HSE06 hybrid DFT gives NbSi5C4Ge2 (space group P3m1, trigonal) a V/N of 13.5 Å^3/atom.
PET-OMat-S (machine-learned potential) gives W2Mo2Si7Ge (space group I4mm, tetragonal) a V/N of 13.8 Å^3/atom.
MEAM (force field) predicts that B2 NiMn (space group Pm-3m, cubic) (under uniaxial strain of +4.5% in the [111] direction) has a V/N of 11.9 Å^3/atom. In the lab, unstrained NiMn (Pm-3m) shows a volume of 13.23 Å³/atom (diffraction).
MS-PBEl gives platinum monosulfide (space group P42/mmc, tetragonal) a V/N of 18.6 Å^3/atom. Experiment gives it a volume of 18.36 Å³/atom (diffraction).
DFT (PBEsol) gives aluminum nitride (space group P42/mnm, tetragonal) (under uniaxial strain of +1.5% in the [110] direction) a V/N of 11.0 Å^3/atom. When unstrained AlN (P63mc) is measured, the volume is 10.43 Å³/atom (diffraction).
PBEsol+SOC predicts that HfPdAgAl (space group F-43m, cubic) has a V/N of 16.6 Å^3/atom.
HSE06 hybrid DFT predicts that CaAu5 (space group F-43m, cubic) has a V/N of 19.9 Å^3/atom.
r2SCAN50+SOC gives RbYS2 (space group P63/mmc, hexagonal) ((10-10) in-plane biaxial strain of +0.75%) a V/N of 27.3 Å^3/atom. In experiments on unstrained RbYS2 (R-3m), the volume is 26.95 Å³/atom (302 K, diffraction).
HSE06+D3(BJ) predicts that Bi4S3SeTe2 (space group R3m, rhombohedral) has a V/N of 27.5 Å^3/atom.
r2SCAN meta-GGA predicts that CsNaSeF6 (space group P312, trigonal) has a V/N of 20.2 Å^3/atom.
PET-OMat-S (machine-learned potential) predicts that Rb2SCl6 (space group Fm-3m, cubic) has a V/N of 29.5 Å^3/atom.
r2SCAN+rVV10 predicts that In5As3SO2 (space group Pmm2) has a V/N of 25.8 Å^3/atom.
r2SCAN+D3(BJ)-ATM gives strontium superoxide (space group C2/c, monoclinic) a V/N of 12.2 Å^3/atom.
optPBE-vdW predicts that ScZnNiIn (space group F-43m, cubic) has a V/N of 16.8 Å^3/atom.
HSE06 hybrid DFT predicts that VNbSiGe (space group Pmm2, orthorhombic) has a V/N of 14.9 Å^3/atom.
r2SCAN+SOC gives Ti3Al3Si2C4 (space group P-3m1, trigonal) a V/N of 11.9 Å^3/atom.
optB88-vdW predicts that Ir4As4TeSe3 (space group R3, rhombohedral) has a V/N of 19.2 Å^3/atom.
DFT-LDA gives bismuth selenochloride (space group Pmmn, orthorhombic) a V/N of 28.0 Å^3/atom.
SCAN predicts that Sr2HfAlO6 (space group Fm-3m, cubic) has a V/N of 12.2 Å^3/atom.
DFT (PBEsol) gives Ti2Ru (space group I4/mmm, tetragonal) a V/N of 14.8 Å^3/atom.
r2SCAN meta-GGA gives ZrW2C (space group P63/mmc, hexagonal) a V/N of 15.0 Å^3/atom.
r2SCAN meta-GGA predicts that LaYPdZn (space group Amm2, orthorhombic) has a V/N of 24.8 Å^3/atom.
r2SCAN meta-GGA gives nickel stannate (space group R-3, rhombohedral) (under uniaxial strain of -2.25% in the [11-20] direction) a V/N of 11.0 Å^3/atom.
r2SCAN meta-GGA predicts that In4GaP2Sb3 (space group R3m, rhombohedral) ((0001) in-plane biaxial strain of -1%) has a V/N of 29.6 Å^3/atom.